Task: estimate the PBE0@PBE result for a sheet of Cd2I2BrCl.
Answer: ionization potential 7.42 eV

Task: estimate the vdW-DF-cx result for a 2D slab of BiSbSe₂Te [C2/m] (1 layer thick).
Answer: ionization potential 5.74 eV

Q: What does PBEsol give for a (112̄0) slab of ordered ZnS₀.₇₅Te₀.₂₅ [P3m1] (thickness t = 5.9 Å)?
A: The ionization potential is 5.70 eV.

Task: estimate the PBE result for a 2D slab of WSeTe (remark: doubtful).
Answer: ionization potential 4.60 eV

Q: What does PW91 give for the (110) surface of zinc-blende GaP [F-43m] (9.6 Å film)?
A: The ionization potential is 5.40 eV.
In experiments on it, the ionisation energy is 6.01 eV ((110) face).

Q: What does rev-vdW-DF2 give for a sheet of orthorhombic GeS [Pnma] (1 layer)?
A: The ionization potential is 5.13 eV.
In the lab, GeS (orthorhombic layered, Pnma) shows an ionisation energy of 5.74 eV (XPS).

Task: estimate the HSE06@PBE result for a 2D slab of CdCl₂ [R3̄m] (thickness of 4 layers).
Answer: ionization potential 8.91 eV

Q: What does HSE06@PBE give for a (010) slab of PbSnS₂ [Amm2] (thickness t = 6.1 Å)?
A: The ionization potential is 5.14 eV.

Task: estimate the r2SCAN result for a (112̄0) slab of ordered In₀.₈Ga₀.₂Sb [R3m] (thickness t = 9.3 Å).
Answer: ionization potential 4.80 eV

Q: What does r2SCAN give for a (010) slab of Na₂AgIn₃S₆ [C2/m] (thickness t = 17.0 Å)?
A: The ionization potential is 5.17 eV.

Task: estimate the HSE06 result for a sheet of WSSe [P-3m1] (4 layers).
Answer: ionization potential 4.83 eV

Q: What does HSEsol give for a 2D slab of BiAsSeTe₂ (remark: doubtful)?
A: The ionization potential is 5.96 eV.

Task: estimate the PBE result for a (100) slab of ordered Ga₀.₄Al₀.₆P₀.₄As₀.₆ [Imm2] (thickness t = 4.0 Å).
Answer: ionization potential 5.60 eV

Task: estimate the r2SCAN+D4 result for a 2D slab of In₆Se₃Te₂S [Cm] (thickness of 2 layers) (remark: doubtful).
Answer: ionization potential 5.53 eV

Task: estimate the HSE06@PBE result for a 2D slab of ordered BiSbS₁.₅Te₁.₅ [C2/m] (thickness of 2 layers).
Answer: ionization potential 5.44 eV

Q: What does LDA give for a (112̄0) slab of KYF₄ [R3̄m] (thickness t = 7.9 Å)?
A: The ionization potential is 7.77 eV.